1. Ga₅Al₂Sb₇ [Cm], Si-on-Ga substitution (SiGa) (site 2 of 5), 1 in 15: HSE calculated max. energy gap near EF 0.497 eV, calculated highest occupied to lowest unoccupied eigenvalue gap 0.000 eV
2. MgCu₂SnS₄ [I4̄2m]: HSE calculated max. energy gap near EF 1.579 eV, calculated highest occupied to lowest unoccupied eigenvalue gap 1.579 eV [experiment: band gap 1.6 eV]
3. Na4TiO4 [P-1]: r²SCAN+D3(BJ) calculated max. energy gap near EF 4.054 eV, calculated highest occupied to lowest unoccupied eigenvalue gap 4.054 eV
4. CsBe₂I₅ [C2], neutral I vacancy (VI) (site 2 of 3), 32-atom cell: HSE calculated max. energy gap near EF 2.742 eV, calculated highest occupied to lowest unoccupied eigenvalue gap 1.831 eV, net spin magnetic moment per cell 1 μB, maximum local spin moment 0.319 μB
5. GaAlNP [Pmn2₁], neutral Ga antisite on the P site (GaP), 32-atom cell: sX-LDA calculated max. energy gap near EF 0.405 eV, calculated highest occupied to lowest unoccupied eigenvalue gap 0.405 eV
6. InGa₂Al₅N₈ [Pmm2], neutral Ga antisite on the Al site (GaAl) (site 4 of 4), 32-atom cell: GGA-PBEsol calculated max. energy gap near EF 1.807 eV, calculated highest occupied to lowest unoccupied eigenvalue gap 1.807 eV
7. Mg2MnSe3 [Cm], neutral Se vacancy (next to 2 Mg and 2 Mn), 30-atom cell: DD-r²SCANH (remark: not the ground state) calculated max. energy gap near EF 2.924 eV, calculated highest occupied to lowest unoccupied eigenvalue gap 2.924 eV, net spin magnetic moment per cell 25 μB, maximum local spin moment 4.572 μB
8. γ-gallium(II) selenide [R3m], Mg-on-Se substitution (MgSe) (site 1 of 2), 1 in 14: TASK (remark: doubtful) calculated max. energy gap near EF 0.877 eV [experiment: undoped GaSe (R3m): band gap 2.1 eV (Photoluminescence)]